First-principles data

Q: What does DFT-HSE06 give for Sr<sub>2</sub>AuAl (R3m)?
A: The calculated bandgap energy is 0.0 eV.

Task: estimate the r2SCAN+D3(BJ)-ATM result for RhBi<sub>2</sub> (P2<sub>1</sub>/c).
Answer: average volume per atom 24 A^3/atom
Experimentally, it has a volume of 24.14 Å³/atom (diffraction).

Task: estimate the DFT-HSE06 result for the point defect Re<sub>Bi</sub> in Bi<sub>2</sub>Ge<sub>3</sub>O<sub>9</sub> (P6<sub>3</sub>/m) (1 in 4).
Answer: calculated width of the largest electronic gap close to E<sub>F</sub> 1.998 eV, calculated gap between the highest occupied and lowest unoccupied levels 1.998 eV and total spin moment m<sub>s</sub> of the cell 2 μ_B

Q: What does PET-MAD-S 1.6 (machine-learned potential) give for Na<sub>3</sub>Sr<sub>3</sub>AsSb<sub>2</sub> (P-62m)?
A: The average volume per atom is 30 A^3/atom.

Q: What does DFT-PBEsol give for a neutral Co-on-Y antisite in Y2Co2Zn (P4/mbm) (30-atom cell)?
A: The density of electronic states g(E) within roughly 0.4 eV on either side of the Fermi level is 1.025 states/eV per atom, the spin polarization near the Fermi level is -25.99 %, the total spin moment m<sub>s</sub> of the cell is 7.848 μ_B and the maximum local spin moment is 1.818 μ_B.

Task: estimate the rigid-ion Morse (force field) result for a (11-20)-oriented surface of SrSnO<sub>3</sub> (strontium tin oxide) (R-3c) (5.8 Å film) (remark: doubtful).
Answer: specific surface energy 1.5 J m-2

Task: estimate the HSEsol result for the (010) surface of LaNbO4 (Cmc21) (14.6 Å film).
Answer: calculated lowest direct bandgap 4.571 eV
As measured, LaNbO4 (C2/c) has an optical gap of 4.35 eV (from a fit that allows for excitons, at an unstated temperature, by diffuse reflectance, on a powder).

Task: estimate the vdW-DF result for the point defect Hf<sub>Nb</sub> in tetragonal perovskite potassium metaniobate (1 in 6) (remark: doubtful: the moment doesn't fit the electron count, so bands are partly filled on this k-mesh).
Answer: total spin moment m<sub>s</sub> of the cell 0.520 μ_B and maximum local spin moment 0.048 μ_B

Q: What does optB88-vdW give for the (010) surface of Hf2ZrRhAu2Al3 (Amm2) (17.4 Å film)?
A: The density of electronic states g(E) within roughly 0.2 eV on either side of the Fermi level is 0.537 states/eV per atom.

Task: estimate the DFT-PBEsol result for the point defect Mg<sub>Hf</sub> in orthorhombic strontium hafnium oxide (Pnma) (1 in 8).
Answer: substitution energy E<sub>sub</sub> 7.8 eV

Task: estimate the DFT-PBEsol result for the point defect V<sub>W</sub><sup>0</sup> (site 1 of 3) in W<sub>3</sub>Si<sub>5</sub>C<sub>8</sub> (Pm) (64-atom cell, from the pure elements).
Answer: formation energy E<sub>f</sub> 2.5 eV

Q: What does DFT-r2SCAN give for Co4PtAl5 (P4/mmm)?
A: The single-crystal elastic constant C33 is 292.4 GPa, the single-crystal elastic constant C44 is 134.4 GPa, the Voigt-Reuss-Hill Poisson ratio ν<sub>VRH</sub> is 0.248, the longitudinal sound velocity v<sub>l</sub> (polycrystalline) is 6.770 km s⁻¹, the transverse elastic wave velocity in the polycrystal is 3.921 km s⁻¹ and the elastic Debye temperature θ<sub>D</sub> is 567.6 K.

Q: What does MACE-MPA-0 (machine-learned potential) give for ordered Sr<sub>0.25</sub>Ca<sub>0.75</sub>Ag (P4/mmm)?
A: The single-crystal elastic constant C44 is 17.31 GPa, the maximum phonon frequency at Γ (simulation cell) is 160.0 cm^-1, the Voigt-Reuss-Hill Poisson ratio ν<sub>VRH</sub> is 0.265, the longitudinal sound velocity v<sub>l</sub> (polycrystalline) is 3.230 km s⁻¹, the transverse elastic wave velocity in the polycrystal is 1.826 km s⁻¹ and the elastic Debye temperature θ<sub>D</sub> is 201.1 K.

Task: estimate the mBEEF result for La26As13Te12Br (R3).
Answer: density of electronic states g(E) within roughly 0.4 eV on either side of the Fermi level 0.520 states/eV per atom

Q: What does DFT-r2SCAN give for the point defect V<sub>P</sub><sup>0</sup> in KNa<sub>2</sub>Cu<sub>3</sub>P<sub>2</sub> (R-3m) (32-atom cell)?
A: The mean outward NN displacement Δr around the defect is 0.024 Å and the largest host-atom relaxation distance is 0.274 Å.

Task: estimate the r2SCAN+SOC result for B1 yttrium monotelluride.
Answer: density of electronic states g(E) within roughly 0.4 eV on either side of the Fermi level 0.541 states/eV per atom

Task: estimate the DFT-HSE06 result for a (100)-oriented surface of Ta<sub>4</sub>Pt (I4/m) (3.5 Å film) (remark: doubtful: it includes the strain energy of another functional's geometry).
Answer: specific surface energy 2.5 J m-2

Q: What does DFT-PBEsol give for the point defect Zr<sub>Ta</sub> in rhombohedral double perovskite Ba<sub>2</sub>BiTaO<sub>6</sub> (1 in 4)?
A: The substitution energy E<sub>sub</sub> is 0.5 eV.

Task: estimate the r2SCAN+D3(BJ)-ATM result for the point defect Cl<sub>Te</sub> (next to 3 Na, 1 Sr and 2 Th) in Na<sub>2</sub>SrThTe<sub>4</sub> (P2/m) (1 in 16).
Answer: total spin moment m<sub>s</sub> of the cell 1 μ_B and maximum local spin moment 0.257 μ_B

Task: estimate the r2SCAN+rVV10 result for a (11-20)-oriented surface of B8 baria (15.0 Å film).
Answer: calculated bandgap energy 1.4 eV
In the lab, bulk BaO (rocksalt, Fm-3m) shows a band gap of 4.0 eV.

Task: estimate the DFT-PBEsol result for a (100)-oriented surface of RbCuF<sub>3</sub> (rubidium copper trifluoride) (I4/mcm) (8.8 Å film).
Answer: specific surface energy 0.3 J m-2

Q: What does DFT (LDA) give for ScNiZn<sub>3</sub> (Pm-3m)?
A: The density of electronic states g(E) within roughly 0.4 eV on either side of the Fermi level is 0.566 states/eV per atom.

Q: What does DFT-HSE06 give for GeSiCSn (Pmm2)?
A: The calculated bandgap energy is 0.0 eV.

Task: estimate the SCAN+rVV10 result for the point defect C<sub>O</sub> (4-fold site) in orthorhombic perovskite YGaO<sub>3</sub> (1 in 24) (remark: doubtful: differences from other cells or methods may come from unequal k-meshes, smearings or other settings).
Answer: maximum local spin moment 0.808 μ_B